compound; symmetry; system; theory; remark; result; experiment
ThZn2; P6/mmm; +2.4% shear, axes [1-100] and [11-20]; PBEsol; -; "mean density of states in a window of roughly ±0.2 eV centred on E_F 0.989 states/eV per atom; strain energy E_s 1.977 meV/atom; τ 1.298 GPa"; -
ZnN2H4S; P21; -; PBEsol; -; static dielectric constant ε_0 5.8; -
LaVN2; P4/mmm; -; PET-OMat-S (machine-learned potential); not the ground state; volume per atom 14.2 A^3/atom; -
Cd3B2Sn3C2; P-6m2; -; AM05; doubtful; mean density of states in a window of roughly ±0.2 eV centred on E_F 0.235 states/eV per atom; -
TiVN2; Pmm2; -; LAK; -; volume per atom 9.4 A^3/atom; -
In6PAs4Sb; Pm; -; PET-OMAD-S+D3(BJ) (machine-learned potential); without LO-TO splitting; highest phonon wavenumber at q = 0 (without LO–TO splitting) 317 1/cm; -
MoSe2; -; 2D form; PBEsol; -; E_vac − E_F 5.09 eV; -
MnP-type NiSi; -; at 3 gigapascals; PBE; -; mean density of states in a window of roughly ±0.2 eV centred on E_F 0.252 states/eV per atom; -
VOF3; P21/c; (010) plane strained biaxially by +0.75%; PET-OMat-S+D3(BJ) (machine-learned potential); -; volume per atom 14.0 A^3/atom; unstrained VOF3 (P21/c): volume = 13.02 Å³/atom (183 K, diffraction)
zinc-blende AlP; -; -; PET-OMAD-S (machine-learned potential); without LO-TO splitting; highest phonon wavenumber at q = 0 (without LO–TO splitting) 431 1/cm; zone-centre TO phonon = 440.3 cm⁻¹
Mg2CoAg; P4/mmm; -; PBEsol; -; volume per atom 15.4 A^3/atom; -
YScAlN3; C2/m; +1.2% strain applied along the [001] axis; PBE; -; theoretical VBM–CBM gap 0.46 eV; -
HfZr5N6; C2/m; (010) plane strained biaxially by +0.75%; r²SCAN; -; "lattice parameter a 16.95 Å; lattice constant b 3.215 Å; length of lattice vector c 5.649 Å; density 8.224 g/cm3; ⟨d_NN⟩ 2.273 Å; smallest first-neighbour distance of hafnium 2.248 Å"; -
α-CdIn2Se4; -; -1.2% strain applied along the [100] axis; PBE+D3(BJ); -; volume per atom 28.7 A^3/atom; -
ZrS2; -; sheet, +3% biaxial strain in its plane; PBEsol; -; electron affinity 5.94 eV; -
Sc2Ge2Te5; P-3m1; uniaxial ε_[0001] = -3.6%, ε_⊥ = 0; rev-vdW-DF2; -; "directional harmonic mean hole mass ⟨1/m_h*⟩⁻¹ 0.312 m_e; strain energy E_s 7.528 meV/atom; uniaxial stress (tension positive) -2.465 GPa"; -
CdP2; I4122; -; r²SCAN; -; formation energy per atom -0.18 eV per atom; -
Sr2PbHf3O9; P4/mmm; at 4 gigapascals; PBE; -; volume per atom 13.9 A^3/atom; -
ordered Sn0.1Ge0.9; Imm2; +0.75% strain applied along the [100] axis; GFN1-xTB (tight binding); -; volume per atom 25.1 A^3/atom; -
nickeline (NiAs); P63/mmc; -; MACE-MPA-0 (machine-learned potential); -; volume per atom 14.6 A^3/atom; volume = 14.07 Å³/atom (diffraction)
Pd; Fm-3m; at 3 GPa; r2SCAN+SOC; -; theoretical VBM–CBM gap 0.00 eV; Pd (Fm-3m) at ambient pressure: band gap = 0 eV (a metal, no gap)
cinnabar-type CdTe; P3121; +1.5% biaxial strain in (0001), no Poisson relaxation; Stillinger-Weber (force field); -; "strain energy E_s 2.541 meV/atom; mean biaxial stress (tension positive) 0.816 GPa"; -
CuGaW2O8; P2; (100) plane strained biaxially by +0.75%; PBEsol; -; "strain energy E_s 0.898 meV/atom; mean biaxial stress (tension positive) 2.069 GPa"; -
Ge6Si5C; P3m1; -; PBEsol; -; mean density of states in a window of roughly ±0.4 eV centred on E_F 0.105 states/eV per atom; -